Simulation summary

Calculations on O2Ti [P3221, #154] with PET-OMat-S (machine-learned potential) yield a volume of 20.2 Å³ per atom. Experiment gives O2Ti (P42/mnm) a volume of 10.38 Å³/atom (diffraction).
Calculations on AlBi2CoO6 [Pmm2, #25] with HSE06 hybrid DFT (remark: not the ground state) yield a calculated band gap of 2.28 eV.
Calculations on O9Pb3Sn2Zr [P-3m1, #164] with GGA-PBE yield a lowest optical phonon at the zone centre (negative if imaginary) of -118.2 cm⁻¹.
With GGA-PBEsol, we obtain for AlN2Sc [R-3m, #166] a lowest optical phonon at the zone centre (negative if imaginary) of 217.8 cm⁻¹.
With MACE-MPA-0+D3(BJ) (machine-learned potential), we obtain for Ga7InSe8 [P3m1, #156] (under biaxial strain of -3% in the (0001) plane) a volume of 24.2 Å³ per atom.
Calculations on FeNi [R-3m, #166] (under biaxial strain of +1.5% in the (0001) plane) with GGA-PBEsol yield a net moment of 1.58 μB per atom. As measured, unstrained Fe0.5Ni0.5 (alloy, Fm-3m) has a saturation moment per atom of 1.69 μB (experimental value quoted from Swartzendruber et al.).
With PET-OMat-S (machine-learned potential), we obtain for Fe2Mn [Fmmm, #69] (under biaxial strain of -0.8% in the (010) plane) a volume of 11.1 Å³ per atom.
Calculations on MgSc2S4 [Fd-3m] (on the lattice of MgIn2S4) with GGA-PBEsol yield a mean distance to the nearest neighbour of 2.522 Å and a mean distance from the Sc site to its 6 nearest neighbours of 2.599 Å.
Calculations on CdHg2Se4Sn [Pmmm, #47] ((001) in-plane biaxial strain of -4.5%, no out-of-plane cell relaxation) with vdW-DF-cx (remark: doubtful: the k-mesh, or the interpolation on it, may be too coarse) yield a density of states within about 0.2 eV of the Fermi level of 0.179 states/eV per atom.
Calculations on BiSSbTe2 [R3m, #160] with PBE+D3(BJ) yield a mean electron mass of 0.23 electron masses.
Calculations on Al2BaO6Zr [Imm2, #44] with SevenNet-0 (machine-learned potential) yield a lowest optical phonon at the zone centre (negative if imaginary) of -192.0 cm⁻¹.
Calculations on FeCo2NiB4 [Pm] with MACE-MPA-0 (machine-learned potential) yield an energy of formation of -0.32 eV per atom.
With PBE+D3, we obtain for calcite CaCO3 [R-3c] a volume of 12.5 Å³ per atom. As measured, it has a volume of 12.14 Å³/atom (diffraction).
Calculations on CuCrV3O10 [C2/m] with PBE+U yield a largest spin moment on one atom of 2.460 μB.
Calculations on NbO4Y [P2/c, #13] (relaxed from the Pc structure) with GGA-PBEsol yield a volume of 12.0 Å³ per atom. In the lab, NbO4Y (C2/c) shows a volume of 12.36 Å³/atom (diffraction).
Calculations on AlGa2N3 [Cmc21, #36] (uniaxial [010] strain of +3.6%, laterally clamped) with GGA-PBEsol yield an energy relative to the unstrained cell of 15.08 meV/atom and a uniaxial stress, positive in tension of 12.05 GPa.
With GGA-PBEsol, we obtain for NbSi4Ti [I4/mmm, #139] a volume of 16.2 Å³ per atom.
With GGA-PBE, we obtain for Fe [I4/mmm, #139] ((001) in-plane biaxial strain of +2%, no out-of-plane cell relaxation) a mean distance to the nearest neighbour of 2.467 Å, a shortest distance from Fe to its first shell of neighbours of 2.467 Å and a longest distance from Fe to its first shell of neighbours of 2.536 Å.
Calculations on Co2GePt2Si [P-6m2, #187] with PET-OMat-S (machine-learned potential) (remark: without LO-TO splitting) yield a top optical phonon of 323 cm⁻¹.
Calculations on LiMgNdHg [F-43m] with MS2 (remark: not the ground state) yield a density of states within about 0.2 eV of the Fermi level of 2.085 states/eV per atom, a mean Fermi velocity of 1.303 10⁵ m/s, a spin polarisation near the Fermi level of 46.67 % and a largest spin moment on one atom of 3.152 μB.
With r2SCAN meta-GGA, we obtain for CoS4V [Cmmm, #65] (remark: doubtful: it includes the strain energy of another functional's geometry) an energy of formation of -0.52 eV per atom.
Calculations on rocksalt AgBr (under biaxial strain of +1% in the (111) plane) with GGA-PBEsol yield a mean electron mass of 0.18 electron masses. When unstrained AgBr (Fm-3m) is measured, the electron mass is 0.29 m_e.
With PET-OMat-S (machine-learned potential), we obtain for FeWZn2 [P4/mmm, #123] an energy of formation of 0.17 eV per atom.
Calculations on 8H-SZn [P63mc, #186] ((0001) in-plane biaxial strain of +2%, no out-of-plane cell relaxation) with PBEsol+D3(BJ) yield a hole mass (harmonic mean over directions) of 0.367 m_e. Experiment gives unstrained SZn (phase not stated) a hole mass of 0.58 m_e.
With GGA-PBE, we obtain for Zr2Nb3C2N3 [Cm] (remark: doubtful) a density of states at the Fermi level of 0.338 states/eV per atom.
With GGA-PBEsol, we obtain for As2Ga3P [P3m1, #156] an energy of formation of -0.33 eV per atom.
With PET-OMat-S (machine-learned potential), we obtain for Mn3GaN [Pm-3m] (+1.6% biaxial strain in the (001) plane) an energy relative to the unstrained cell of 3.938 meV/atom and a mean in-plane stress, positive in tension of 3.265 GPa.
With PBE+D3, we obtain for Ag2K2SeTe [P4mm, #99] a volume of 28.3 Å³ per atom.
Calculations on MnP-type FeP (under biaxial strain of +4.5% in the (001) plane) with r2SCAN meta-GGA yield a volume of 12.1 Å³ per atom. When unstrained FeP (Pnma) is measured, the volume is 11.80 Å³/atom (diffraction).
With GGA-PBEsol, we obtain for sigma-AlTa2 [P42/mnm, #136] (at 2.5 GPa) a density of states within about 0.4 eV of the Fermi level of 0.616 states/eV per atom.
With PET-MAD-S 1.6+D3(BJ) (machine-learned potential), we obtain for GeS2 [P42/nmc] a volume of 22.4 Å³ per atom. Measurements on GeS2 (I-42d) find a volume of 22.88 Å³/atom (diffraction).
With r2SCAN meta-GGA, we obtain for B2NP [Cmm2, #35] a hole mass (harmonic mean over directions) of 0.499 m_e.